crystal  symmetry  case  functional  remark  volume [Å³/atom]  experiment
cubic perovskite BaMoO3  Pm-3m  -1% uniaxial strain along [001]  r2SCAN meta-GGA  -  13.1  -
RbOsF₆  R3̄m  -  r2SCAN meta-GGA  -  16.5  -
NbIrLi  P6̄2m  -  MS2  -  14.5  -
YNbN₂  P6₃/mmc  +4.5% equibiaxial strain in (0001)  HISS  -  12.8  -
HgGa₄P₄Te  R3m  -2.4% equibiaxial strain in (0001)  HSE06 hybrid DFT  -  21.9  -
LuScS₂Br₂  Pmm2  -  r2SCAN+D3(BJ)  -  26.5  -
ilmenite-type ZnSnO₃  -  -1.5% equibiaxial strain in (0001)  rigid-ion Morse (force field)  -  11.0  -
Sr₂Ag₃In  Cm  under 2 GPa  rev-vdW-DF2  -  25.6  -
C15 TaV2  Fd-3m  -0.8% biaxial strain in the (111) plane  r2SCAN meta-GGA  -  14.9  unstrained TaV2 (Fd-3m): volume = 15.29 Å³/atom (diffraction)
LiZn₂GaSe₄  I4̄2m  -  HSE06 hybrid DFT  -  23.1  -
TaWSe₃S  Pm  +1.5% equibiaxial strain in (001)  rVV10  -  21.8  -
Ba4Mg3ZnGe4  I-42m  -  SevenNet-l3i5 (machine-learned potential)  -  29.3  -
RbRhF₆  R3̄m  -  PET-OMat-S (machine-learned potential)  -  17.3  -
tetragonal zircon BiVO₄  -  -  r2SCAN meta-GGA  -  14.3  volume = 14.63 Å³/atom (diffraction)
theta-TaN  P-6m2  +1.5% biaxial strain in the (10-10) plane  DFT (PBEsol)  -  10.9  unstrained TaN (P-6m2): volume = 10.78 Å³/atom (diffraction)
Pb3CdSnS5  R3m  -  r2SCAN meta-GGA  -  24.9  -
In₂CCl₂  P3̄m1  -  TM  -  19.4  -
chalcopyrite ZnSiAs2  I-42d  at 6 GPa  vdW-DF-cx  -  20.6  -
NaCaP  P6̄2m  -  PET-OMAD-S (machine-learned potential)  -  22.2  -
BeO  P4₂/mnm  under 2.5 GPa  PET-OMat-S (machine-learned potential)  -  7.2  BeO (P42/mnm) at ambient pressure: volume = 6.97 Å³/atom (diffraction)
CuAl₆  C2/m  -  BEEF-vdW  -  15.6  -
FeCd₂Ag  P4/mmm  +3% equibiaxial strain in (001)  HSE06 hybrid DFT  doubtful  18.6  -
AgCuBi₂Se₄  I4̄  under 4 GPa  HSE06 hybrid DFT  -  27.9  -
C49 TiSi₂  -  -  rMS-RPBEl  -  14.3  TiSi2 (Fddd): volume = 14.14 Å³/atom (diffraction)